First-principles data

PBE predicts that holmium diboride (HoB₂) in P6/mmm (remark: 4f moments left out) has a magnetic moment of 0.0 μB/atom. Measurements on HoB2 (P6/mmm) find a net moment of 3 μB/atom (in a field of 5 T, at 2 K, by magnetisation, on a single crystal).

PBE gives La₂Be₂O₄Te in C222 a magnetic moment of 0.0 μB/atom.